DFT results

[EAM (force field)] L10 PdPt: bulk modulus = 269 GPa
[PBEsol] AlAsO4 (I-4): volume = 16.4 Å³ per atom [measured: AlAsO4 (P3121): volume = 13.61 Å³/atom (173 K, diffraction)]
[r²SCAN] Ga3In2Sb5 (R3m), neutral Sb vacancy (site 1 of 5), 30-atom cell, from the pure elements (remark: doubtful: it includes the strain energy of another functional's geometry): defect formation energy = 2.10 eV
[PBE] InGa5P6 (indium gallium phosphide) (P3m1), Zn-on-Ga substitution (site 1 of 5), 20% Zn doping: lattice constant a = 3.919 Å, lattice constant c = 19.53 Å, mean distance from the doped site to its 4 nearest neighbours = 2.396 Å, change in volume per atom = -0.426 %
[PET-OMAD-S (machine-learned potential)] HfWN2 (hafnium tungsten nitride) (P-6m2): shear modulus (Hill average) = 187.4 GPa, Young's modulus (Hill average) = 463.1 GPa, elastic constant C11 = 559.4 GPa, elastic constant C12 = 134.0 GPa, elastic constant C13 = 165.0 GPa, elastic constant C33 = 580.1 GPa
[rev-vdW-DF2] SnSi2CGe2 (Imm2), (100) surface, 3.8 Å film: calculated smallest direct gap = 1.123 eV
[PBEsol] delafossite CuInO2 (R-3m), (11-20) surface, 6.6 Å film: ionization potential = 4.77 eV
[PBE+D3(BJ)] VPt3Se8 (P-3m1): density of states within about 0.4 eV of the Fermi level = 0.382 states/eV per atom, spin polarisation near the Fermi level = 42.59 %, largest spin moment on one atom = 1.636 μB